Computed values

* GaScZn2O5 (R3m): HSE06 net magnetic moment μ 0.00 μB per atom
* BeNa3F5 (P4/ncc): r²SCAN average volume per atom 11.9 Å^3/atom
* Ni3Pt2Si2S9 (C2/m): r²SCAN net magnetic moment μ 0.00 μB per atom
* K2BC3N3 (Fdd2): r2SCAN+rVV10 total (electronic + ionic) dielectric constant 5.5
* thorium oxyselenide (P4/nmm): a calculation of effective masses (r2SCAN on HSE06's structure, without spin-orbit coupling) direction-averaged hole mass 0.49 m_0, DOS effective mass of electrons mde 0.55 m_0, smallest principal value of the conduction-band effective mass tensor 0.40 m_0, electron effective mass in the heaviest direction 1.09 m_0, energy of the next band above the CBM at the same k-point, relative to the CBM 1.15 eV, hole DOS mass 0.85 m_0
* Re2Bi4O13 (P21): r²SCAN electronic contribution to the dielectric constant from r2SCAN 4.34
* Ir2CaSi2 (I4/mmm): r²SCAN ωln 23.2 meV, electron–phonon coupling constant times mean square phonon energy in r2SCAN 201 meV²
* IrLaSi2 (Cmcm): linear response in r2SCAN total EPC strength 0.63
* double perovskite LuLiCs2Cl6: HSE06 theoretical band gap 6.72 eV
* ZnYSbTe (P3m1): r2SCAN+rVV10 theoretical band gap 0.57 eV
* NiTl (P6/mmm): r2SCAN+rVV10, from the Fermi surface mean plasma frequency 4.99 eV
* BaMn2Sb2 (I4/mmm): r2SCAN+rVV10 largest local moment 4.12 μB, spontaneous magnetization 0.00 T, FM stabilisation energy against the most favourable competing order -312 meV per magnetic atom [experiment: ordered moment 3.83 μB (for Mn, at 6 K, by neutron diffraction, on a single crystal)]
* Sb4Te2Se (R-3m): LDA average volume per atom 29.1 Å^3/atom
* Zr3Tl (Pm-3m): r²SCAN current spin polarisation (positive for majority spin) 0.0 %, min. plasma freq. over all directions 4.17 eV, largest principal value of the plasma frequency tensor 4.17 eV, ρλ figure of merit 13.1 10⁻¹⁶ Ω m², ρλ figure of merit along the optimum axis 13.1 10⁻¹⁶ Ω m², resistivity–mean free path product along the least favorable axis 13.1 10⁻¹⁶ Ω m²
* La2NBr2Cl (Ibam), temperature: 300: Boltzmann equation in PET-MAD, on a structure that the potential relaxed and DFT didn't average phonon thermal conductivity at room temperature from Boltzmann transport with an ML potential 1.55 W/(m K), κph at room temperature along the most thermally conductive direction, from the BTE using a machine learning potential (MLP) 2.79 W/(m K), lowest directional lattice thermal conductivity at room temperature from the Boltzmann transport equation with a machine-learning interatomic potential 0.84 W/(m K), lattice thermal conductivity anisotropy ratio κ_max/κ_min at room temperature (BTE, machine-learned potential) 3.33, average isotopically pure lattice thermal conductivity at room temperature (BTE, machine-learning potential) 1.57 W/(m K), MLIP-BTE average phonon linewidth normalized by frequency at room temperature 3.1 %
* InZnTi4C2 (P-6m2): r²SCAN net magnetic moment μ 0.00 μB per atom
* NbLi2NaSe4 (C2): r²SCAN electronic contribution to the dielectric constant from r2SCAN 7.13
* BiPdDy (F-43m): PBEsol, at 300 K with vibrations atomic volume at room temperature with phonon contributions (PBEsol) 24.35 Å^3/atom
* Pt2Li2B (P4/mbm), wavelength: 633, thickness: 10: GGA-PBEsol red–green coordinate a* 0.00, b* -12, chroma C* 12, solar absorptivity of a planar surface 55 %, T_vis (daylight, 10 nm thick film) 44 %, spectral bandwidth of optical hyperbolicity 0.48 eV
* calcium hydride fluoride (Pnma): r2SCAN+rVV10 average volume per atom 12.4 Å^3/atom
* VCs2OCl5 (I4mm): r²SCAN theoretical Kane parameter Ep for the transition across the lowest direct bandgap 0.00 eV
* AuCu3-type Sn3Th (Pm-3m), no spin: r2SCAN+rVV10 average volume per atom 26.3 Å^3/atom [experiment: Sn3Th (Pm-3m): volume 26.31 Å³/atom (diffraction)]
* Y4Ge2Sb (I-42d): r²SCAN E_f -1.06 eV atom⁻¹
* Ti4ScCN4 (R-3m): r²SCAN theoretical band gap 0.00 eV
* Mg3Se8 (R-3): r²SCAN density ρ 4.47 g cm⁻³, E_hull (compound itself excluded from the hull) 147 meV atom⁻¹, cohesive energy of the solid 2.97 eV atom⁻¹, DOS at the Fermi level 0.48 per eV per atom
* TiCr3N4 (Pm-3m): r²SCAN net magnetic moment μ 0.34 μB per atom
* PtNiP4 (P21/c): HSE06 theoretical minimum vertical gap between the valence and conduction bands 0.89 eV
* CsCl-type HgCa: GGA-PBEsol average volume per atom 25.7 Å^3/atom
* thorium nitride iodide (P4/nmm): r2SCAN+rVV10 conduction-band effective mass 0.80 m_0
* K3BAs2 (C2/c): r2SCAN+rVV10 min ω_opt(Γ) 56 cm⁻¹, highest Γ-point phonon frequency including LO–TO splitting 1029 cm⁻¹
* Al2NbLi5 (R-3m): r²SCAN net magnetic moment μ 0.00 μB per atom
* Ba2Po5Te (P4/mmm): r2SCAN, from the optical spectrum conduction-electron plasma energy 6.39 eV